| crystal | space group | system | theory | result | lab value |
|---|---|---|---|---|---|
| K3NdP2O8 | P2_1/m | - | the Bethe-Salpeter equation for an X-ray absorption spectrum (on r2SCAN's bands) | P K-edge XANES first-peak cross section (BSE) 0.69 Mb | - |
| TiZr2O6 | Pbcn | - | DFT (r2SCAN) | E_f -3.60 eV/atom | - |
| Pd4KF12 | R-3 | - | hybrid DFT (HSE06) | calculated energy gap 1.71 eV | - |
| AlTaO4 | C2/m | temperature: 300 | Boltzmann equation in r2SCAN | isotropic average of the lattice thermal conductivity tensor at 300 K (Boltzmann transport, r2SCAN meta-GGA) 17.53 W/(m K); smallest principal value of the lattice thermal conductivity tensor at 300 K from the Boltzmann transport equation with r²SCAN 14.54 W/(m K); max/min LTC anisotropy at 300 K (DFT-r2SCAN + BTE) 1.58; mode-averaged phonon linewidth normalized by frequency at 300 K with the r2SCAN meta-GGA 1.4 %; wave-like tunneling fraction of the lattice thermal conductivity at 300 K from the Boltzmann transport equation with r2SCAN 1.75 % | thermal conductivity = 3.9 W/(m K) (polycrystal, 94.5% dense, 298 K, laser flash with DSC heat capacity) |